DFT results

[r2SCAN meta-GGA] ScWN3 (space group R3c): refractive index n⊥ for polarisation normal to c = 3.521, refractive index for light polarized along the c axis = 3.006
[r²SCAN and r²SCAN+rVV10] Sr2CdAs2 (space group Cmc21): na = 2.993, refractive index for light polarized along the b axis = 2.970, refractive index for light polarized along the c axis = 2.949
[r2SCAN meta-GGA] CaLa2HfO6 (space group R3): refractive index n⊥ for polarisation normal to c = 2.060, refractive index for light polarized along the c axis = 1.996
[r²SCAN and r²SCAN+rVV10] CdInPSe (space group R3m): refractive index n⊥ for polarisation normal to c = 2.866, refractive index for light polarized along the c axis = 2.842
[r²SCAN and r²SCAN+rVV10] indium(III) sulfide (space group Imm2): na = 2.375, refractive index for light polarized along the b axis = 2.392, refractive index for light polarized along the c axis = 2.339; vs experiment: In2S3 (γ, P-3m1): refractive index = 2.84 (300 K, Sb-doped)
[r²SCAN and r²SCAN+rVV10] germanium difluoride (space group P212121): na = 1.702, refractive index for light polarized along the b axis = 1.778, refractive index for light polarized along the c axis = 1.747
[r2SCAN meta-GGA] W2MoS6 (space group P-6m2): refractive index n⊥ for polarisation normal to c = 3.647, refractive index for light polarized along the c axis = 2.210
[r2SCAN meta-GGA] HfZrO4 (space group P-4m2): refractive index n⊥ for polarisation normal to c = 2.253, refractive index for light polarized along the c axis = 2.133
[r²SCAN and r²SCAN+rVV10] YInTeS (space group R3m): refractive index n⊥ for polarisation normal to c = 2.977, refractive index for light polarized along the c axis = 3.197
[r2SCAN meta-GGA] Mg2ZnP2 (space group P3m1): refractive index n⊥ for polarisation normal to c = 3.024, refractive index for light polarized along the c axis = 3.097
[r2SCAN meta-GGA] Ca2W3O8 (space group Cm): n for E ∥ (θ = 73° from z, φ = 0° from x) = 1.953, n for E ∥ (θ = 17° from z, φ = 180° from x) = 2.522, refractive index for light polarized along the b axis = 2.634
[r2SCAN meta-GGA] Ge2Ta2O7 (space group Cmc21): na = 2.324, refractive index for light polarized along the b axis = 2.319, refractive index for light polarized along the c axis = 2.265
[r2SCAN meta-GGA] BaSr11Al4O16F4 (space group P422): refractive index n⊥ for polarisation normal to c = 1.799, refractive index for light polarized along the c axis = 1.787
[r2SCAN meta-GGA] 3R-MoS2 (space group R3m): refractive index n⊥ for polarisation normal to c = 3.850, refractive index for light polarized along the c axis = 2.432; vs experiment: refractive index = 4.12 (3-layer polytype, at 1520 nm, in the basal plane, s-SNOM imaging of waveguide modes)
[r2SCAN meta-GGA] Bi2OS2 (space group Cmc21): na = 3.369, refractive index for light polarized along the b axis = 3.151, refractive index for light polarized along the c axis = 2.925
[r2SCAN meta-GGA] La3SbS6 (space group Cmc21): na = 2.489, refractive index for light polarized along the b axis = 2.648, refractive index for light polarized along the c axis = 2.783
[r2SCAN meta-GGA] GeAsP (space group C2): n for E ∥ (θ = 88° from z, φ = 0° from x) = 2.834, refractive index for light polarized along the b axis = 3.012, n for E ∥ (θ = 2° from z, φ = 180° from x) = 3.059
[r²SCAN and r²SCAN+rVV10] Al3AsTe3 (space group Cm): refractive index for light polarized along the b axis = 2.759, n for E ∥ (θ = 12° from z, φ = 0° from x) = 2.789, n for E ∥ (θ = 78° from z, φ = 180° from x) = 2.812
[r2SCAN meta-GGA] K3Nb3O6(BO3)2 (space group P31m): refractive index n⊥ for polarisation normal to c = 2.027, refractive index for light polarized along the c axis = 2.004
[r2SCAN meta-GGA] Sr2AgCuS2F2 (space group P-4m2): refractive index n⊥ for polarisation normal to c = 2.266, refractive index for light polarized along the c axis = 1.993
[r2SCAN meta-GGA] cesium tetrafluoroaluminate (space group P-62m): refractive index n⊥ for polarisation normal to c = 1.435, refractive index for light polarized along the c axis = 1.458
[r2SCAN meta-GGA] Ba4Nb2TeO12 (space group R3m): refractive index n⊥ for polarisation normal to c = 2.121, refractive index for light polarized along the c axis = 2.002
[r2SCAN meta-GGA] Ca2LaTaN4 (space group Pmn21): na = 2.370, refractive index for light polarized along the b axis = 2.245, refractive index for light polarized along the c axis = 2.338
[r2SCAN meta-GGA] lithium dihydrogen phosphite (space group Pna21): na = 1.524, refractive index for light polarized along the b axis = 1.540, refractive index for light polarized along the c axis = 1.520; vs experiment: LiH2PO3 (phase not stated): refractive index = 1.59 (single crystal, at 530 nm, greatest principal value), refractive index = 1.556 (single crystal, at 579 nm, greatest principal value)